alpha-quartz SiO$_{2}$, ε$_{biax}$ = -2% in the (0001) plane by PET-MAD-S 1.6 (machine-learned potential) -> wavenumber of the lowest-lying optical phonon at the Brillouin zone centre (negative if imaginary) 133.2 cm^-1
Sc5In2GaN8 (Cm), +0.75% uniaxial strain along [100] by PET-OMAD-S+D3(BJ) (machine-learned potential) -> volume per atom 11 Å³/atom
NiCuAl (P3m1, no. 156), ε$_{biax}$ = +1.2% in the (10$\bar{1}$0) plane by EAM (force field) -> strain energy 1.243 meV atom⁻¹, half-trace of the in-plane stress tensor (compression negative) 1.272 GPa
Ba$_{2}$NbSnO$_{6}$ (P4/mmm, no. 123) by PBEsol -> lattice constant a 4.128 angstrom, lattice parameter c 8.330 angstrom, crystallographic density D$_{x}$ 6.812 g/cm³, nearest-neighbor distance averaged over all atoms 2.214 angstrom
ordered GaTe$_{0.25}$Se$_{0.25}$S$_{0.5}$ (P3m1, no. 156) by r²SCAN+D3(BJ) -> ΔE$_{f}$ -0.6 eV atom⁻¹
SrMgFeH$_{6}$ (F$\bar{4}$3m, no. 216) by GW (G₀W₀@PBE) -> calculated band-gap energy 2.5 eV
ordered SrZr$_{0.5}$Ti$_{0.5}$O$_{3}$ (Pmm2, no. 25), at 6 GPa by PBEsol -> calculated lowest direct band-gap energy E$_{dir}$ 2.688 eV
Al$_{2}$GeO$_{5}$ (Pnma, no. 62) by PBE -> volume per atom 11 Å³/atom
TaNbO$_{5}$ (Cmmm, no. 65) by r²SCAN+rVV10 -> calculated band-gap energy 1.8 eV
AgY2Ge2 (P4/mbm) by PBEsol (remark: doubtful: the average over energy may be far from the value at the Fermi level itself, and can even change the other way) -> average DOS within approximately ±0.2 eV of the Fermi level 0.511 states/eV per atom
ordered Ba$_{0.5}$Ca$_{0.5}$TiO$_{3}$ (P4/mmm, no. 123), ordered, space group P4/mmm, 33% unlike pairs by MACE-MPA-0+D3(BJ) (machine-learned potential) -> configurational energy (Fm$\bar{3}$m ordering taken as zero) -18.25 meV atom⁻¹
RuCuAl (P3m1, no. 156), at 9 GPa by r2SCAN -> volume per atom 13 Å³/atom
Na$_{3}$As (P6$_{3}$/mmc, no. 194) by PBEsol (remark: without LO-TO splitting) -> top zone-centre optical mode 214 cm^-1
Ge5C7 (Cm), at 2 GPa by LDA -> average DOS within approximately ±0.4 eV of the Fermi level 0.157 states/eV per atom
Cd$_{2}$HgS$_{3}$ (I$\bar{4}$m2, no. 119), +2% biaxial strain in (001), no Poisson relaxation by HSE06@PBE (remark: doubtful: the k-mesh, or the interpolation on it, may be too coarse) -> calculated band-gap energy 1.2 eV
ordered Si$_{0.5}$Ge$_{0.5}$ (Ama2, no. 40), under uniaxial strain of -1% in the [010] direction by PBEsol (remark: without LO-TO splitting) -> top zone-centre optical mode 471 cm^-1; vs measured: Si0.5Ge0.5 (diamond-type random alloy, Fd-3m): highest zone-centre phonon 490 cm⁻¹ (film, 300 K, Raman scattering)